How well do first-principles methods describe Ba2Eu2Cu2Ti2O11 (P4/mmm)?

Volume. Calculations give 12.57 Å³/atom with r²SCAN+U and 12.51 Å³/atom with r2SCAN. In the lab it is 12.52 Å³/atom (diffraction).